First-principles data

## La7Ti8VSb8O48 in P312, (0001) surface
r²SCAN results
surface formation energy: 1.18 J m⁻²

## LaNi4Pt in Cmmm
r2SCAN+rVV10 results
shear modulus: 72 GPa
E-modulus: 188 GPa

## Sr3Ga4O9 in R32
HSE results
calculated smallest direct gap: 4.15 eV
calculated band gap with SOC: 4.08 eV

## CoTi2Zr in Cmcm
r²SCAN results
density ρ: 6.09 g/cc
energy above the convex hull of competing phases: 45 meV per atom
cohesive energy: 5.10 eV per atom
total DOS at the Fermi energy: 0.90 per eV per atom

## AsCrTi in P-62m
GGA-PBEsol results
shear modulus: 101 GPa
E-modulus: 258 GPa

## Bi3S6Sc in R-3
r2SCAN+rVV10 results
density ρ: 5.51 g/cc
energy above the convex hull of competing phases: 61 meV per atom
cohesive energy: 3.84 eV per atom

## Ge64Y in P-43m, H at an interstitial site
r²SCAN results
binding energy for single-H insertion: -0.12 eV
volume occupied by a single inserted H atom: 3.2 Å^3
net spin moment change of the simulation cell after inserting one hydrogen atom: 0.00 μB

## Al15BO32Zn8 in R-3m
r2SCANh results
density ρ: 4.67 g/cc
energy above the convex hull of competing phases: 72 meV per atom

## Ba3MgO8Si2(101) in C2/c
r²SCAN results
surface formation energy: 0.91 J m⁻²

## trigonal In2S3
r2SCAN+rVV10 results
average volume per atom: 22.7 A^3/atom
experiment: In2S3 (R-3c): volume 21.83 Å³/atom (diffraction)

## BaO7SrTa2 in Immm
HSE results
calculated band-gap energy: 3.75 eV

## La3MgN in Pm-3m
GGA-PBEsol results
average volume per atom: 26.5 A^3/atom

## ReGe2 in C2/m, (20-1) surface
RPBE results
surface formation energy: 1.02 J m⁻²

## Fe7Re2 in C2/m
r²SCAN results
E_f: 0.07 eV per atom

## C7Nb10 in C2/m
r²SCAN results
K0: 236 GPa

## LaZrN2 in R-3m
r2SCAN+rVV10 results
calculated band-gap energy: 0.00 eV